DFT results

GaAl3N4 in P-43m (+1.5% biaxial strain in the (001) plane, other dimensions held) was studied in GW (G0W0 from r2SCAN), where its computed bandgap equals 4.89 eV. Experiment gives Al0.75Ga0.25N (alloy, wurtzite, P63mc) a band gap of 5.25 eV (film, 300 K, deep-UV photoluminescence).
ZnCdSSe in #8 (external pressure of 0.5 GPa) was studied in r2SCAN, where its longest Se–X distance (X = first-shell neighbor) equals 2.651 angstrom and its volumetric strain equals -0.775 %.